Simulation summary

formula & symmetry & system & functional & result & experiment \\
\hline
GeBi$_{3}$InTe$_{7}$ & No. 156 & - & rVV10 & formation energy per atom -0.2 eV per atom & - \\
BiNiTiO$_{5}$ & No. 2 & - & PBE+U & volume 14 Å^3/atom & - \\
AgVO$_{3}$ & No. 227 & lattice fixed to that of AgTaO$_{3}$ & hybrid DFT (HSE06) & computed VBM–CBM gap 1.9 eV & - \\
CdMg$_{7}$S$_{6}$Te$_{2}$ & No. 156 & - & PET-OMat-S (machine-learned potential) & frequency of the lowest Γ-point optical mode (negative values denote imaginary frequencies) 21.79 cm^-1 & - \\
ordered ZnS$_{0.5}$Te$_{0.5}$ & No. 160 & +2.25% strain applied along the [0001] axis & DFT-PBE & frequency of the lowest Γ-point optical mode (negative values denote imaginary frequencies) 55.12 cm^-1 & - \\
cubic CaKNbO$_{6}$W & F$\bar{4}$3m & - & DFT-PBE & volume 13 Å^3/atom & - \\
ordered W$_{0.25}$Mo$_{0.75}$Te$_{2}$ & No. 25 & ε$_{biax}$ = +2% in the (010) plane & rev-vdW-DF2 & distance from Te to its farthest first-shell neighbor 2.751 angstrom; out-of-plane strain normal to (010) -1.035 % & - \\
BiSbSe$_{2}$I$_{2}$ & No. 31 & ε$_{biax}$ = -1.5% in the (010) plane & PBE+D3(BJ) & volume 31 Å^3/atom & - \\
rock-salt NaBr & - & +1% strain applied along the [001] axis & GW (G0W0@PBE) & computed VBM–CBM gap 6.4 eV & unstrained NaBr (Fm-3m): band gap = 7.7 eV (single crystal) \\
Al$_{3}$P$_{2}$As & No. 156 & lattice fixed to that of Ga$_{3}$P$_{2}$As & DFT-PBE & computed minimum direct energy gap 2.481 eV & - \\
C15 ZrMo$_{2}$ & No. 227 & - & DFT-PBE & volume 18 Å^3/atom & volume = 18.20 Å³/atom (diffraction) \\
LaSbIn$_{2}$O$_{6}$ & No. 155 & - & DFT-PBEsol & harmonic mean of the directional hole effective masses 1.532 m0 & - \\